In experiments on CsH (Fm-3m), a = 6.376 Å (rock salt, X-ray diffraction) and the density is 3.42 g/cm³ (cubic, 298 K). We ran DFT-PBEsol on NaCl-type CsH and found that its a-axis length is 6.262 Å, its crystallographic density D_x is 3.623 g/cc, its ⟨d_NN⟩ is 3.131 Å and its average distance from Cs to its 6 nearest neighbors is 3.131 Å.
Experiment gives PbSb2O6 (P-31m) a = 5.295, c = 5.372 Å (diffraction). We ran DFT-PBEsol on PbSb2O6 [P-31m] and found that its a-axis length is 5.334 Å, its c is 5.366 Å, its crystallographic density D_x is 6.866 g/cc and its ⟨d_NN⟩ is 2.070 Å.
When unstrained NaN3 (F5_1, trigonal, R-3m) is measured, the density is 1.846 g/cm³. When unstrained NaN3 (β, R-3m) is measured, a = 3.646, c = 15.223 Å (single crystal, X-ray diffraction). We ran DFT-r2SCAN on beta-NaN3 (under uniaxial strain of +3% in the [0001] direction) and found that its a-axis length is 3.548 Å, its c is 15.73 Å, its crystallographic density D_x is 1.888 g/cc, its ⟨d_NN⟩ is 1.511 Å, its minimum first-shell coordination distance d_min of Na is 2.505 Å and its longest Na–X distance (X = first-shell neighbor) is 2.505 Å.
In the lab, MoB2 (P6/mmm) shows a = 3.05 Å (AlB2 (C32) type, boron-deficient, near 70 at.% B, X-ray diffraction) and a density of 8 g/cm³ (hexagonal). When alpha-MoB2 [P6/mmm] is calculated with DFT-PBEsol, the a-axis length is 3.017 Å, the c is 3.282 Å, the crystallographic density D_x is 7.546 g/cc, the ⟨d_NN⟩ is 1.959 Å, the minimum first-shell coordination distance d_min of Mo is 2.393 Å and the longest Mo–X distance (X = first-shell neighbor) is 2.393 Å.